Computed values

At the PBEsol level, La4Se3O4 (space group Amm2) (-2.4% biaxial strain in the (010) plane, other dimensions held) (remark: doubtful) shows a n_avg (long-wavelength limit, mean over directions) of 3.454.
At the HSE06 level, Sr2Cu2HgO2Se2 (space group I4/mmm) shows a formation energy per atom of -1.21 eV/atom.
According to HSE06, Gd3ScO (space group Pm-3m) (remark: not the ground state) has a DOS within ~0.2 eV of EF of 0.472 states/eV per atom, a spin polarisation near the Fermi level of 17.36 % and a highest spin magnetic moment among all atomic sites of 7.268 Bohr magnetons.
According to r2SCAN+D4, Ba2CdF6 (space group P-3m1) has a lowest zone-center optical phonon frequency (negative if imaginary) of -121.1 cm-1, an ε∞ (isotropic average) of 2.558, a n_avg (long-wavelength limit, mean over directions) of 1.599 and an optical birefringence (extraordinary minus ordinary) of 0.009.
According to PBEsol, LaY2Sn (space group P4/mmm) (remark: doubtful) has an average Fermi velocity of 3.000 10⁵ m/s.
According to OFR2, YZrInGa (space group P4mm) has a calculated Eg of 0.00 eV.
According to PBEsol, coesite (SiO2) (space group C2/c) (+1.2% biaxial strain in the (100) plane) has a lowest zone-center optical phonon frequency (negative if imaginary) of 75.92 cm-1, an ε∞ (isotropic average) of 2.663 and a n_avg (long-wavelength limit, mean over directions) of 1.632. When unstrained SiO2 (amorphous) is measured, the electronic permittivity is 2.1. When unstrained SiO2 (coesite, monoclinic, C2/c) is measured, the refractive index is 1.599 (at 589 nm).
At the PBEsol level, ZrMo2O8 (space group C2/c) shows a lowest zone-center optical phonon frequency (negative if imaginary) of 63.80 cm-1, an ε∞ (isotropic average) of 4.961 and a n_avg (long-wavelength limit, mean over directions) of 2.227.
At the PBEsol level, antiperovskite Ca3NBi (space group Pm-3m) shows a volume per atom of 22.7 Å3/atom. Experimentally, it has a volume of 23.36 Å³/atom (diffraction).
At the r2SCAN level, MgZn3Se3Te (space group Amm2) (+3% biaxial strain in the (001) plane) shows a lowest zone-center optical phonon frequency (negative if imaginary) of 50.88 cm-1, an ε∞ (isotropic average) of 6.210 and a n_avg (long-wavelength limit, mean over directions) of 2.492.
At the SG4 level, LaCo2B2 (space group I4/mmm) (at 6 GPa) shows an out-of-plane (c-axis) ρλ product of 9.171 10⁻¹⁶ Ω m².
According to MS0, CsCl-type CoSi (+0.5% uniaxial strain along [001]) has a DOS within ~0.2 eV of EF of 0.126 states/eV per atom, a spin polarisation near the Fermi level of 42.38 %, a highest spin magnetic moment among all atomic sites of 0.964 Bohr magnetons, a strain energy per atom of 0.212 meV/atom and an applied uniaxial stress (σ > 0 for tension) of 1.209 GPa.
According to r2SCAN+D3(BJ), VNO2F6 (space group Cmmm) has a lattice parameter along the a axis of 6.699 angstrom, a unit-cell parameter c of 5.406 angstrom, a ρ of 2.850 g/cm^3 and an average nearest-neighbor distance of 1.580 angstrom.
At the r2SCAN level, Li3Cl2At (space group Imm2) shows a lowest zone-center optical phonon frequency (negative if imaginary) of 60.25 cm-1, an ε∞ (isotropic average) of 2.904 and a n_avg (long-wavelength limit, mean over directions) of 1.704.
At the LDA level, Ru2TiCN2 (space group I4/mmm) (remark: doubtful: it includes the strain energy of another functional's geometry) shows a formation energy per atom of -0.08 eV/atom.
According to PBEsol on HSE06 bands+SOC, CaZn3O4 (space group Amm2) has a directionally averaged electron mobility at 300 K of 190.9 cm2/V·s.